Simulation summary

According to vdW-DF2, the (1 1 0) CoTa surface (Cmcm) (8.5-Å-thick slab) has an electronic density of states near the Fermi level (within about 0.2 eV) of 1.089 states/eV per atom.
According to hybrid DFT (HSE06), Ga_{Al} (6-fold site) in sillimanite (Al2O5Si) (Pnma) (1 of 8 replaced) has a calculated largest spacing between adjacent energy levels near the Fermi level of 6.791 eV and a calculated HOMO-LUMO gap of 6.791 eV. When undoped Al2O5Si (Pnma) is measured, the band gap is 9.1 eV (single crystal, XPS valence edge plus core-level electron energy loss onset).
According to hybrid DFT (HSE06), neutral N_{i} in Au15Pt (P-6m2) (32-atom simulation cell, Au-rich chemical potentials) (remark: doubtful: it includes the strain energy of another functional's geometry) has a formation enthalpy of 4.35 eV.
According to DFT (r2SCAN), F7RbSc2 (Cmmm) has a mean atomic volume of 14.4 Å³/atom.
According to r2SCAN+D3(BJ), the (1 0 0) Mg2PtSiSr surface (I4mm) (6.6-Å-thick slab) has a calculated band-gap energy of 0.00 eV.
According to hybrid DFT (HSE06), Si_{As} in As2CaMn2 (P-3m1) (1 of 12 replaced) (remark: doubtful) has a total spin magnetic moment of the cell of 0.000 Bohr magnetons and a largest local magnetic moment (spin contribution) of 4.320 Bohr magnetons.
According to hybrid DFT (HSE06), the (1 0 0) Hf4N4V surface (I4/m) (3.4-Å-thick slab) has a calculated band-gap energy of 0.00 eV.
According to DFT (LDA), Fe_{Hf} (6-fold site) in Hf3Si2 (P4/mbm) (1 of 18 replaced) has an electronic density of states near the Fermi level (within about 0.4 eV) of 0.648 states/eV per atom, a spin polarisation in the vicinity of the Fermi level of -0.73 %, a total spin magnetic moment of the cell of 1.355 Bohr magnetons and a largest local magnetic moment (spin contribution) of 1.774 Bohr magnetons.
At the optB88-vdW level, the (1 0 0) LaMgPdSi2 surface (I-4m2) (6.3-Å-thick slab) shows an electronic density of states near the Fermi level (within about 0.2 eV) of 0.695 states/eV per atom.
According to DFT (r2SCAN), neutral V_{Pt} (8-fold site) in Ga4Pt3Y (P4/mmm) (32 atoms/cell) has an average outward movement of the atoms coordinating the defect site of -0.165 Å and a largest displacement of a host atom of 0.169 Å.
According to DFT (PBEsol), Ge_{Au} in Au4Ti (C2/m) (1 of 24 replaced) has a ΔE_sub of 1.15 eV.
According to DFT (r2SCAN), the (110) surface of Al2AsBi (I-42d) (8.5 Å film) has an electron affinity (EA) of 3.96 eV.
At the hybrid DFT (HSE06) level, the (1 0 0) stannite CdCu2GeS4 surface (13.6-Å-thick slab) shows a calculated band-gap energy of 1.57 eV. When bulk CdCu2GeS4 (orthorhombic wurtzite-like, Pmn21) is measured, the band gap is 2.05 eV (quoted from earlier experiment).
At the vdW-DF2 level, neutral He_{i} in CuIr2Sc3 (Cmmm) (24 atoms/cell) shows an electronic density of states near the Fermi level (within about 0.4 eV) of 0.491 states/eV per atom.
At the PBEsol+DMFT level, C substituting for B in Mg2CrRh5B2 (P4/mbm) (1 in 8) (remark: not the ground state) shows a largest long-lived d-shell local moment in the paramagnetic state of 3.081 Bohr magnetons and a largest equal-time local magnetic moment of any d shell of 3.452 Bohr magnetons.
According to r2SCAN+SOC, the (1 1 0) IrMgSc2 surface (P4/mmm) (4.4-Å-thick slab) has a surface energy σ of 1.16 J/m^2.
At the DFT (PBEsol) level, neutral V_{S} in gamma-CaO4S (P6_422) (54 atoms/cell) shows a total spin magnetic moment of the cell of 2 Bohr magnetons and a largest local magnetic moment (spin contribution) of 0.387 Bohr magnetons.
According to DFT (r2SCAN), Mg_{Zn} (site 2 of 2) in ordered Cd0.25Hg0.25Zn0.5Te (R3m) (1 of 8 replaced) has a lattice constant a of 4.496 Å, a unit-cell edge length c of 44.21 Å, a doped-site bond distance d_avg, averaged over the 4 nearest neighbours of 2.795 Å and a per-atom volume change ΔV/V0 of 1.074 %.
At the hybrid DFT (HSE06) level, the (1 1 0) NbO4Ru surface (I4_1md) (4.8-Å-thick slab) shows a calculated band-gap energy of 2.05 eV.
According to hybrid DFT (HSE06), Al substituting for Mg in MgIn7 (Fm-3m) (1 in 4) (remark: doubtful) has an electronic density of states near the Fermi level (within about 0.4 eV) of 0.490 states/eV per atom.
At the hybrid DFT (HSE06) level, Bi3Ga4P (P-43m) shows a calculated band-gap energy of 0.00 eV.
According to DFT (PBEsol), Zr4RuRh3 (Amm2) has a mean atomic volume of 17.5 Å³/atom.
According to WC, the (11-20) surface of Ca2AuO2Br (R-3m) (5.7 Å film) (remark: doubtful: it includes the strain energy of another functional's geometry) has a surface energy σ of 0.86 J/m^2.
According to hybrid DFT (HSE06), the (1 1 0) facet of carbon nitride imide (HC2N3) (3.9-Å-thick slab) has a geometric slab thickness excluding atomic radii of 2.918 Å and a minimum nearest-neighbour distance of 1.018 Å.
According to HISS, the (0 1 0) ordered Ga0.5Al0.5P0.5Sb0.5 surface (Cm) (10.2-Å-thick slab) has a calculated smallest valence-to-conduction band gap at the same k-point of 1.866 eV.
At the DFT (r2SCAN) level, the (100) surface of LaCuS2 (Pnma) (14.3 Å film) shows a calculated smallest valence-to-conduction band gap at the same k-point of 1.954 eV.
According to DFT (r2SCAN), BaCuCoF6 (C2) (remark: doubtful: it includes the strain energy of another functional's geometry) has a formation energy of -2.75 eV atom⁻¹.
According to DFT (r2SCAN), neutral V_{Ni} (next to 8 Al, 2 Ni and 4 Rh) in Al7CoNi3Rh3 (P1) (28 atoms per supercell, pure elements as reference) has a formation enthalpy of 0.57 eV.
According to DFT (r2SCAN), the (1 1 0) AlCuPdZn surface (F-43m) (10.6-Å-thick slab) has a calculated band-gap energy of 0.00 eV.
At the rev-vdW-DF2 level, W_{Ta} (next to 3 Mo and 11 Ta) in MoTa6 (R-3m) (1 of 24 replaced) shows an electronic density of states near the Fermi level (within about 0.4 eV) of 1.143 states/eV per atom.
At the DFT (PBEsol) level, N5OZr6 (C2/m) shows a formation energy of -2.05 eV atom⁻¹.
At the HSE06+D3 level, a freestanding sheet of ordered In0.5Ga0.5S0.5Te0.5 (P-3m1) (1L) (remark: doubtful) shows an ionisation energy of 5.43 eV.